Simulation summary

Calculations on AgPtW$_{6}$ [Pm$\bar{3}$, cubic] with WC yield a computed band gap of 0.0 eV.

Calculations on Ga3AlP2As2 [Fmm2] (+5.4% shear strain between [010] and [001]) with DD-RSH-CAM yield a computed band gap of 1.6 eV.

Calculations on Cd$_{3}$MgS$_{4}$ [I$\bar{4}$2m, tetragonal] with DFT-HSE06 yield a computed band gap of 2.7 eV.

With DFT-HSE06, we obtain for YPd2Ga [Fm-3m] a computed band gap of 0.0 eV.

Calculations on Ca$_{2}$NI [P6$_{3}$/mmc, hexagonal] ((10$\bar{1}$0) plane strained biaxially by +2%) with DFT (LDA) yield a computed band gap of 2.1 eV.

With B3LYP, we obtain for ScCsSe$_{2}$ [R$\bar{3}$m, rhombohedral] a computed band gap of 2.6 eV.

With DFT-HSE06, we obtain for double perovskite Ba2ScTaO6 [Fm-3m] a computed band gap of 4.7 eV. As measured, it has a band gap of 4.66 eV (powder, diffuse reflectance).

Calculations on PbMg$_{2}$SiP$_{4}$ [I$\bar{4}$, tetragonal] with DFT-r2SCAN yield a computed band gap of 1.1 eV.

With HSEsol, we obtain for HfNb2Ru3 [P4/mmm] a computed band gap of 0.0 eV.

Calculations on SrO$_{2}$ [Cmcm, orthorhombic] (fixed CaO$_{2}$ cell) with OFR2 yield a computed band gap of 2.6 eV.

Calculations on Hg$_{2}$SeTe [Pmn2$_{1}$, orthorhombic] (fixed Cd$_{2}$SeTe cell) with DFT-HSE06 yield a computed band gap of 0.0 eV.

With DFT-HSE06, we obtain for InPd$_{5}$P [P4/mmm, tetragonal] a computed band gap of 0.0 eV.

Calculations on In2Ga2AlAs5 [R3m] with HLE17 (remark: doubtful: the gap is so narrow that the bands may be crossed or inverted) yield a computed band gap of 0.1 eV.

Calculations on Hf2InN [R-3m] with AM05 yield a computed band gap of 0.0 eV.

Calculations on ZnAl2O4 spinel [Fd-3m] (-3% biaxial strain in the (110) plane, other dimensions held) with MS-PBEl yield a computed band gap of 4.6 eV.

Calculations on FeRuZrSc [F$\bar{4}$3m, cubic] ((001) plane strained biaxially by -2.25%) with MN12-L yield a computed band gap of 0.0 eV.